intermetallic Sc2RhNi [P4/mmm, No. 123] was studied in HISS, where its computed band gap equals 0.0 eV. Within r²SCAN+D3(BJ), 2H-TaS2 [P63/mmc] (+3% biaxial strain in the (0001) plane) is found to have a volume of 20 Å³/atom. In experiments on unstrained TaS2 (P63/mmc), the volume is 19.18 Å³/atom (diffraction). Within PBEsol, In6Se3S [Pm] is found to have a density of states within about 0.4 eV of the Fermi level of 0.280 states/eV per atom, a highest zone-centre vibration of the computed cell of 181.8 cm⁻¹ and an energy of mixing from In3Se2 and In3S2 in the R-3m structure of 2.883 meV/atom. BeGeN2 [I-42d] was studied in PBEsol (remark: without LO-TO splitting), where its highest zone-center phonon equals 761 cm-1. Within HSE06, lithium niobate-type MgO3Ti ((10-10)-plane biaxial strain: +2%) is found to have a computed smallest direct gap of 5.294 eV, an energy relative to the unstrained cell of 7.464 meV/atom and a mean in-plane stress, positive in tension of 5.941 GPa. Experimentally, unstrained MgO3Ti (R-3) has a band gap of 3.7 eV (298 K). Within r2SCAN, intermetallic Y4Ir3Pd [P4/mmm, No. 123] is found to have a density of states within about 0.2 eV of the Fermi level of 0.487 states/eV per atom. Within PBEsol, intermetallic NbSn [P2_13, No. 198] is found to have a resistivity at 300 K of 36 μΩ cm. Within OFR2, TiCoSi [P-62m] (+2.4% uniaxial strain along [11-20]) is found to have a volume of 13 Å³/atom. Within PBEsol, As2Ba2Mg2O [I4/mmm, No. 139] (remark: doubtful: the gap is so narrow that the bands may be inverted) is found to have an electron effective mass of 0.13 m_e. Within PBEsol, AsO4Ta [Cm, No. 8] is found to have a volume of 14 Å³/atom. Within Stillinger-Weber (force field), Hg3STe2 [P63mc] is found to have a volume of 31 Å³/atom. AlAs2Ga2Sb [C222, No. 21] was studied in PBEsol (remark: doubtful: the cell and its end members may not have kept one structure), where its energy of mixing from Ga2AlSb3 and Ga2AlAs3 in the F222 structure equals 27.25 meV/atom. SnCd4Se5 (tin cadmium selenide) [I-4, No. 82] was studied in r2SCAN (remark: without LO-TO splitting), where its highest zone-center phonon equals 180 cm-1. Within PBEsol, GeSiO3 [R-3] is found to have a lowest optical phonon at the zone centre (negative if imaginary) of 150.6 cm⁻¹. Cd2Hg2SSe3 [P3m1] was studied in N12-SX, where its computed smallest direct gap equals 0.557 eV. BGaNP [Pmc2_1, No. 26] was studied in TASK, where its computed smallest direct gap equals 1.102 eV.